Simulation summary

| crystal | space group | system | functional | remark | result | measured |
|---|---|---|---|---|---|---|
| VSnS2Se2 | Pm, monoclinic | +4.5% biaxial strain parallel to (100) | r2SCAN+rVV10 | - | density of states within about 0.2 eV of the Fermi level 0.491 states/eV per atom; spin polarisation near the Fermi level 51.09 %; largest spin moment on one atom 1.296 μB | - |
| W5Ag3 | Cmm2, orthorhombic | - | DFT-PBEsol | - | volume 16.0 Å³/atom | - |
| Be2CdZnSe4 | I-42m | - | vdW-DF2 | - | hole mass (harmonic mean over directions) 0.292 m_e | - |
| LaFeCN | P4/nmm, tetragonal | - | DFT (r2SCAN) | - | volume 12.2 Å³/atom | - |
| AgHgF5 | Immm, orthorhombic | - | SevenNet-0 (machine-learned potential) | doubtful: it relaxed to a cell whose proportions differ from the given one's by over 8% | volume 17.5 Å³/atom | - |
| Ti3InN | Pm-3m | -0.8% uniaxial strain along [001] | MS-PBEl | - | volume 14.8 Å³/atom | - |
| ScInO3 | Pmn21 | on the lattice of YScO3 | GW (G₀W₀@r2SCAN) | - | calculated smallest direct gap 3.408 eV | - |
| O3-type NaCoO2 | - | - | DFT-PBEsol | doubtful | static permittivity 11.0 | - |
| FeWS2Se2 | C2/m, monoclinic | with the lattice vectors of SnWS2Se2 | rVV10 | - | density of states within about 0.2 eV of the Fermi level 0.835 states/eV per atom; largest spin moment on one atom 2.863 μB | - |
| FeAuBi4 | P2/m, monoclinic | with the lattice vectors of FeAuSb4 | DFT-PBEsol | - | density of states within about 0.2 eV of the Fermi level 0.495 states/eV per atom | - |
| Pb2HgSnS4 | R-3m, rhombohedral | - | DFT-PBEsol | - | lowest optical phonon at the zone centre (negative if imaginary) 40.65 cm⁻¹ | - |
| tetragonal CHN | - | pressure: 2 GPa | MACE-MPA-0+D3(BJ) (machine-learned potential) | - | volume 9.6 Å³/atom | - |
| Cu2MoO4 | C2/c, monoclinic | - | GW (G₀W₀@HSE06) | - | calculated band gap 2.20 eV | - |
| Co2AgRu4 | Imm2, orthorhombic | - | SevenNet-0 (machine-learned potential) | doubtful: it relaxed to a cell whose proportions differ from the given one's by over 8% | energy of formation 0.26 eV/atom | - |
| MgHgZn3Se5 | Imm2, orthorhombic | - | rSCAN | doubtful: it includes the strain energy of another functional's geometry | energy of formation -0.83 eV/atom | - |
| NiVO4 | P2/c | on the lattice of FeVO4 | DFT (r2SCAN) | - | density of states within about 0.4 eV of the Fermi level 0.410 states/eV per atom; spin polarisation near the Fermi level 60.52 %; largest spin moment on one atom 1.097 μB | - |
| MnCoHfSi2 | I-4m2, tetragonal | - | DFT-PBEsol | - | energy of formation -0.68 eV/atom | - |
| InB3N2P2 | Pmm2, orthorhombic | +1.5% biaxial strain parallel to (010) | optB88-vdW | doubtful: the gap is so narrow that the bands may be crossed or inverted | calculated band gap 0.05 eV | - |
| CaFeOTe | P21/m, monoclinic | -1% biaxial strain parallel to (001) | DFT-PBEsol | - | volume 19.1 Å³/atom | - |
| Ti3SbO2 | P-3m1, trigonal | - | r2SCAN+SOC | - | density of states within about 0.2 eV of the Fermi level 0.802 states/eV per atom | - |
| Ga7AlSe5S3 | P3m1, trigonal | +2.25% biaxial strain parallel to (0001) | PET-MAD-S 1.6+D3(BJ) (machine-learned potential) | - | energy relative to the unstrained cell 9.140 meV/atom; mean in-plane stress, positive in tension 2.668 GPa | - |
| GaNbO4 | P1 | P1 order with 65% unlike pairs | DFT (r2SCAN) | - | energy relative to the C2/m order 63.02 meV/atom | - |
| Mn7Pd9 | I4/mmm, tetragonal | pressure: 6 GPa | DFT-PBEsol | not the ground state | calculated band gap 0.00 eV | - |
| Zr3NbAl2C2 | P3m1, trigonal | +2% biaxial strain parallel to (0001) | DFT (r2SCAN) | - | strain normal to the (0001) plane -1.366 % | - |
| WSn2S3Te2Se | Cm, monoclinic | - | DFT (LDA) | - | density of states within about 0.2 eV of the Fermi level 0.528 states/eV per atom | - |
| antifluorite Mg2Ge | Fm-3m, cubic | (111) biaxial strain, ε∥ = +2%, ε⊥ = 0 | vdW-DF2 | - | calculated smallest direct gap 0.447 eV | unstrained Mg2Ge (antifluorite, Fm-3m): smallest direct gap = 1.64 eV (E0 transition at k = 0, tentative assignment, electroreflectance) |
| C14H10N4O4 | P-1, triclinic | pressure: 0.5 GPa | r2SCAN+D3(BJ) | - | volume 9.7 Å³/atom | C14H10N4O4 (P-1) at ambient pressure: volume = 10.53 Å³/atom (298 K, diffraction) |
| Co2AlPb2 | P-3m1, trigonal | - | DFT-PBEsol | - | lowest optical phonon at the zone centre (negative if imaginary) 61.48 cm⁻¹ | - |
| CsCl-type FeAl | - | (111) biaxial strain, ε∥ = +1.6%, ε⊥ = 0 | r2SCAN+SOC | doubtful: the run may have ended in a false, metastable or unconverged electronic or spin state | net moment 0.91 μB/atom | - |
| TiIn2AlO6 | R3, rhombohedral | +2% biaxial strain parallel to (0001) | MACE-MPA-0 (machine-learned potential) | - | volume 11.4 Å³/atom | - |
| CaGe2O5 | P-1 | -0.75% biaxial strain in the (001) plane | hybrid DFT (HSE06) | - | longest distance from O to its first shell of neighbours 1.951 Å; strain normal to the (001) plane 0.466 % | - |
| TlInMnSnI6 | R3, rhombohedral | - | PET-OMat-S (machine-learned potential) | - | volume 41.8 Å³/atom | - |